Simulation summary

According to BEEF-vdW, Reuss's bound, as under hydrostatic pressure, xenotime-type lutetium orthophosphate has a bulk elastic modulus of 128 GPa. Measurements on LuPO4 (I41/amd) find a bulk modulus of 169.3 GPa (Hill average of elastic constants measured by Brillouin scattering).